Simulation summary

wurtzite ZnO (P63mc), +3% shear strain between [11-20] and [0001] by HSE06@PBE => calculated band gap 2.64 eV [observed: unstrained ZnO (wurtzite, P63mc): band gap = 3.37 eV (bulk)]
Ga (I-43d), -3% uniaxial strain along [110] by GGA-PBE => atomic volume 18.9 Å³ per atom [observed: unstrained Ga (Cmcm): volume = 18.68 Å³/atom (257 K, diffraction)]
Ba2CuTe3 (P-6) by PET-OMat-S (machine-learned potential) => atomic volume 49.7 Å³ per atom
germanium monosulfide, two-dimensional crystal, in the GeSe lattice by GGA-PBEsol => ⟨d_NN⟩ 2.364 Å, distance between the outermost atomic planes 2.389 Å, average S-site bond length (3 nearest neighbors) 2.497 Å
C40 chromium disilicide, at 4.5 gigapascals by GGA-PBE => softest optical mode frequency at q = 0 (negative if unstable) 205.1 cm-1
AuAlO2 (R-3m) by GGA-PBE (remark: without LO-TO splitting) => top zone-centre optical mode 572 cm-1
CoAgZn2 (P4/mmm), (001) in-plane biaxial strain of +1%, no out-of-plane cell relaxation by GGA-PBEsol => average Fermi velocity 4.836 10⁵ m/s
TiCoAl (P3m1) by revTPSS => calculated band gap 0.00 eV
SnMgO2, two-dimensional crystal, strained +1% along both in-plane axes by HSE06@PBE (remark: doubtful: the k-points may have missed a band edge, or a crossing of bands) => ionisation energy 5.76 eV
Co5Cu3 (Fmm2), ε_biax = -0.5% in the (010) plane by GGA-PBEsol => atomic volume 10.7 Å³ per atom
Cu3AsS4 (Pmn21) by GGA-PBE => longest Cu bond length in the first coordination shell 2.330 Å
Cu2O (Pn-3m), at 9 GPa by PET-OMAD-S (machine-learned potential) => atomic volume 11.8 Å³ per atom [observed: Cu2O (Pn-3m) at ambient pressure: volume = 12.96 Å³/atom (diffraction)]
Cs2CdSeSO6 (R-3m), R-3m order with 0% unlike pairs by DFT-LDA (remark: doubtful: it includes the strain energy of another functional's geometry) => ΔE_f -1.57 eV per atom
Li2PbNP (P4/mmm) by PBE+D3(BJ) => density of electronic states g(E) within roughly 0.2 eV on either side of the Fermi level 0.468 states/eV per atom
GeBiSbSe4 (R3m) by LDA (VWN) => calculated band gap 0.00 eV
1T-titanium diselenide, at 0.5 gigapascals by PBE+D3(BJ) => lattice constant a 3.472 Å, cell length c 5.823 Å, theoretical density 5.622 g cm⁻³, ⟨d_NN⟩ 2.537 Å, d_min(Ti–first shell) 2.537 Å, longest Ti bond length in the first coordination shell 2.537 Å [observed: TiSe2 (CdI2 type, P-3m1) at ambient pressure: a = 3.541, c = 5.986 Å; TiSe2 (hexagonal, P-3m1) at ambient pressure: density = 5.26 g/cm³]